Formula  Space group  Case  Functional  Remark  Result  experiment
Ti2Ru2CN  Imm2, #44  -  HSE06 hybrid DFT  -  D(E) averaged from about 0.2 eV below to about 0.2 eV above E_F 0.455 states/eV per atom  -
SrCO3  R3m, #160  under uniaxial strain of +2% in the [1-100] direction  DFT (PBEsol)  -  E(ε) − E(0) 1.846 meV per atom; stress along the uniaxial loading direction (positive for tension) 2.325 GPa  -
SrSb2HfO6  R3, #146  -  DFT (PBEsol)  -  elastic constant C33 21.68 GPa; elastic constant C44 15.71 GPa; Voigt-Reuss-Hill Poisson ratio ν_VRH 0.224; longitudinal acoustic velocity (polycrystalline average) 2.945 km/s; polycrystalline transverse sound velocity 1.756 km/s; θ_D^el 225.3 K  -
Ga5AlN5As  P3m1, #156  -  PET-MAD-S 1.6 (machine-learned potential)  -  mean atomic volume 12.8 Å³/atom  -
Zn2InPN4  I-4, #82  at the lattice parameters of Zn2GaPN4  AM05  -  calculated bandgap energy 2.10 eV  -
cuprite (Cu2O)  -  under uniaxial strain of -3% in the [110] direction  PET-OMat-S (machine-learned potential)  -  mean atomic volume 13.1 Å³/atom  unstrained Cu2O (Pn-3m): volume = 12.97 Å³/atom (diffraction)
B20 NiSi  -  -  DFT (PBEsol)  -  lowest Γ-point phonon frequency excluding acoustic modes (imaginary reported as negative) 116.4 cm-1  -
SnCdZnO3  P-3m1, #164  -  SevenNet-l3i5 (machine-learned potential)  -  G_VRH 20.02 GPa; Young's modulus E in the Hill approximation 57.08 GPa; elastic constant C11 142.6 GPa; elastic constant C12 117.5 GPa; elastic constant C13 106.7 GPa; elastic constant C33 225.9 GPa  -
Cd2Be4SOTe4  C2, #5  -  mBJ  doubtful  hole eff. mass (directional harmonic avg.) 0.442 m0  -
AgSO3  P21/m, #11  -  DFT (PBEsol)  -  hole eff. mass (directional harmonic avg.) 1.357 m0; G_VRH 18.06 GPa; Young's modulus E in the Hill approximation 48.46 GPa; Voigt-Reuss-Hill Poisson ratio ν_VRH 0.341; longitudinal acoustic velocity (polycrystalline average) 3.867 km/s  -
NaAuBaTeSe  P2  -  r2SCAN meta-GGA  without LO-TO splitting  maximum zone-center phonon frequency (no LO-TO splitting) 223 cm-1  -
NbW3  Immm, #71  -  mBEEF  -  D(E) averaged from about 0.2 eV below to about 0.2 eV above E_F 0.377 states/eV per atom; total energy with respect to the Fm-3m structure 9.36 meV per atom  -
Ba2Lu2AgAuSe2Te4  Amm2, #38  -  DFT (PBEsol)  -  hole eff. mass (directional harmonic avg.) 0.262 m0  -
MgPtPd2  P4/mmm, #123  (001) in-plane biaxial strain of +1%  LAK  -  calculated bandgap energy 0.00 eV  -
Ge5C3  Cm, #8  (001)-plane biaxial strain: +2%, cell clamped out of plane  DFT (PBEsol)  -  lowest Γ-point phonon frequency excluding acoustic modes (imaginary reported as negative) 78.06 cm-1  -
MnAl  Pm-3m, #221  (110) in-plane biaxial strain of +0.8%  DFT (PBEsol)  -  magnetic moment 0.93 μB/atom  -